We ran GGA-PBEsol on ordered Ge0.4Si0.6 in C2/m, #12 (ε_biax = +2.4% in the (001) plane, all other strains zero) and found that its electron effective mass m* is 0.25 m₀.

When ordered Si0.5Sn0.5 in P-6m2, #187 is calculated with GFN1-xTB (tight binding), the compression modulus is 69 GPa.

We ran PET-OMat-S (machine-learned potential) on ordered Sn0.5Si0.5O2 in F-43m, #216 and found that its polycrystalline shear modulus in the Voigt-Reuss-Hill approximation is 22.02 GPa, its VRH-averaged elastic modulus E is 61.77 GPa, its C11 is 120.3 GPa, its C12 is 98.63 GPa and its C44 is 35.21 GPa.

We ran GGA-PBEsol on CaIrO3 in Cmcm (at 16 GPa) (remark: doubtful) and found that its near-Fermi-level density of states (DOS, window half-width ≈ 0.2 eV) is 0.607 states/eV per atom and its maximum spin magnetic moment on a single atom is 0.143 Bohr magnetons.

We ran GGA-PBEsol on L12 TaRh3 (remark: without LO-TO splitting) and found that its highest Γ-point phonon frequency is 229 cm-1.

We ran GGA-PBEsol on Zr6BSnSi in P-62c, #190 and found that its crystal density is 6.762 g/cm^3, its mean nearest-neighbor separation is 2.730 Å, its lattice parameter a is 7.430 Å and its c-axis length is 7.242 Å.

When Cd3Se3O10 in P2_1, #4 is calculated with PBE0@PBE, the calculated direct gap Eg,dir is 5.720 eV. In experiments on it, the band gap is 4.39 eV (298 K, UV-vis diffuse reflectance).

We ran r²SCAN on TaSi2CGe2 in Cm, #8 (remark: doubtful) and found that its near-Fermi-level density of states (DOS, window half-width ≈ 0.2 eV) is 0.407 states/eV per atom.

We ran EAM (force field) on Co2NiCu2 in Imm2, #44 (+1% (010) biaxial strain) and found that its volume per atom is 11 Å³ per atom.

When wurtzite AlSb in P63mc (-1.5% uniaxial strain along [0001]) is calculated with PET-OMat-S (machine-learned potential), the strain energy per atom is 1.937 meV per atom and the uniaxial stress (tension positive) is -1.390 GPa.

We ran PBE+D3 on Bi3SbSeTe5 in Cm (+2% biaxial strain in the (100) plane) and found that its strain energy per atom is 5.728 meV per atom and its mean in-plane stress (negative in compression) is 1.356 GPa.

When B3NP2 in P3m1, #156 is calculated with GFN1-xTB (tight binding), the electron effective mass m* is 0.49 m₀.

When α-SnO in P4/nmm (-2.4% biaxial strain in the (001) plane) is calculated with WC, the near-Fermi-level density of states (DOS, window half-width ≈ 0.2 eV) is 0.070 states/eV per atom.

When a sheet of BN (+1% biaxial strain in its plane) is calculated with GFN1-xTB (tight binding), the lowest optical phonon frequency at Γ (imaginary shown as negative) is 703.7 cm-1.

When an isolated sheet of GeS is calculated with HSE06@PBE, the E_vac − E_CBM is 2.9 eV.

When InTaC2 in P63mc is calculated with PET-OMAD-S (machine-learned potential) (remark: without LO-TO splitting), the highest Γ-point phonon frequency is 817 cm-1.

When Cd3PSb in Pmm2, #25 (-0.5% (001) biaxial strain) is calculated with GGA-PBEsol, the volume per atom is 26 Å³ per atom.

When Mg2ZnO3 in P-3m1, #164 (+1% strain applied along the [0001] axis) is calculated with GGA-PBE, the volume per atom is 10 Å³ per atom.

We ran DFT-LDA on MnZnSb2O7 in C2, #5 (-1.6% strain applied along the [010] axis) and found that its total magnetic moment per atom is 0.5 μ_B/atom.

We ran DFT-LDA on rock-salt GaN in Fm-3m (remark: without LO-TO splitting) and found that its highest Γ-point phonon frequency is 261 cm-1. Experimentally, GaN (F-43m) has a highest zone-centre phonon of 552 cm⁻¹.

We ran GGA-PBE on Sn5Si9 in R3m, #160 (-2.4% strain applied along the [11-20] axis) and found that its c-axis length is 71.83 Å, its crystal density is 3.964 g/cm^3, its mean nearest-neighbor separation is 2.464 Å, its shortest Si–X distance (X in the first shell) is 2.347 Å, its longest center-to-vertex distance in the Si coordination polyhedron is 2.628 Å and its strain averaged over the two transverse directions is 0.537 %.

We ran GGA-PBEsol on CdPbTe2 in P-4m2, #115 and found that its volume per atom is 40 Å³ per atom.

We ran MACE-MPA-0 (machine-learned potential) on WMnCo2P2 in Pmn21 and found that its volume per atom is 12 Å³ per atom.

We ran PBEsol+D3(BJ) on Ga2AlP3 in I-4m2, #119 and found that its calculated direct gap Eg,dir is 1.668 eV.